| Formula | Space group | observed | Functional | Result |
|---|---|---|---|---|
| Na2LiSb | P63mc | - | PET-OMAD-S (machine-learned potential) | formation enthalpy -0.45 eV atom⁻¹ |
| HgCs<sub>2</sub>O<sub>2</sub> | I4/mmm | a = 4.35, c = 14.51 Å (diffraction) | r2SCAN | ⟨d<sub>NN</sub>⟩ 2.358 angstrom; length of lattice vector a 4.426 angstrom; c 14.60 angstrom; average nearest-neighbor distance at the 5-coordinate Cs site 3.109 angstrom |